Simulation summary

| Compound | Space group | Theory | Volume in a learned potential, at its own relaxed structure [Å³ per atom] | Formation energy in a learned potential, at its own relaxed structures [eV per atom] | Energy above rivals in a learned potential, at its own relaxed structures [meV per atom] | measured |
|---|---|---|---|---|---|---|
| Nb3As4 | C2/m | the learned potential PET-MAD, at its own relaxed structure and not DFT's | 19.73 | -0.602 | 115 | - |
| GaNbO2 | C2/m | the learned potential PET-MAD, at its own relaxed structure and not DFT's | 14.67 | -1.909 | 189 | - |
| zirconium fluoride (ZrF4) | Fmmm | the learned potential PET-MAD, at its own relaxed structure and not DFT's | 12.71 | -4.037 | 17 | ZrF4 (C2/c): formation enthalpy -1910 kJ/mol; ZrF4 (P42/m): volume 12.04 Å³/atom (293 K, diffraction) |
| V4Pt5Te2 | P-3m1 | the learned potential PET-OMATPES, at its own relaxed structure and not DFT's | 19.25 | -0.415 | 185 | - |
| AlHfBO5 | P2_1/c | the learned potential PET-MAD, at its own relaxed structure and not DFT's | 9.63 | -3.183 | 102 | - |
| Ta2SnAs3 | Cm | the learned potential PET-MAD, at its own relaxed structure and not DFT's | 19.26 | -0.384 | 88 | - |
| AcZr5Ga3 | C2/m | the learned potential PET-MAD, at its own relaxed structure and not DFT's | 22.83 | -0.470 | 70 | - |
| Ag2Sr2O3 | C2/m | the learned potential PET-MAD, at its own relaxed structure and not DFT's | 20.75 | -1.690 | 129 | - |
| CaMnSeO4 | C2/c | the learned potential PET-OMATPES, at its own relaxed structure and not DFT's | 16.63 | -1.891 | 213 | - |
| LuPd2 | I4/mmm | the learned potential PET-MAD, at its own relaxed structure and not DFT's | 18.00 | -0.852 | 121 | - |
| Ag2PtZrO5 | C2/m | the learned potential PET-MAD, at its own relaxed structure and not DFT's | 13.03 | -1.413 | 111 | - |
| Pd2C | P-31m | the learned potential PET-MAD, at its own relaxed structure and not DFT's | 13.31 | 0.053 | 53 | - |
| OsSe6 | C2/m | the learned potential PET-MAD, at its own relaxed structure and not DFT's | 24.48 | 0.030 | 153 | - |
| Sc2SbTe3 | P4/nmm | the learned potential PET-MAD, at its own relaxed structure and not DFT's | 25.91 | -1.003 | 214 | - |
| CuNbO3 | P-1 | the learned potential PET-MAD, at its own relaxed structure and not DFT's | 13.55 | -2.147 | 18 | CuNbO3 (C2/m): volume 13.54 Å³/atom (diffraction) |
| Rh3Se2O8 | R-3m | the learned potential PET-MAD, at its own relaxed structure and not DFT's | 13.30 | -0.639 | 197 | - |
| U2VIr3 | P6_3/mmc | the learned potential PET-OMATPES, at its own relaxed structure and not DFT's | 17.54 | -0.692 | -11 | - |
| SrAlS2 | P-1 | the learned potential PET-MAD, at its own relaxed structure and not DFT's | 26.92 | -1.675 | 148 | - |
| Sr3ZrSe5 | I4/mcm | the learned potential PET-MAD, at its own relaxed structure and not DFT's | 29.12 | -1.958 | 165 | - |
| In3O5 | C2/c | the learned potential PET-MAD, at its own relaxed structure and not DFT's | 12.31 | -1.618 | 122 | - |
| U2OsGa3 | P6_3/mmc | the learned potential PET-OMATPES, at its own relaxed structure and not DFT's | 18.59 | -0.415 | -54 | - |
| MnCu4C2S2 | R-3m | the learned potential PET-OMATPES, at its own relaxed structure and not DFT's | 13.37 | 0.027 | 350 | - |
| CoSnAs | P2_1/c | the learned potential PET-OMATPES, at its own relaxed structure and not DFT's | 17.76 | -0.116 | 36 | - |
| SrCe5Ni3 | Cmcm | the learned potential PET-OMat, at its own relaxed structure and not DFT's | 24.91 | -0.146 | 100 | - |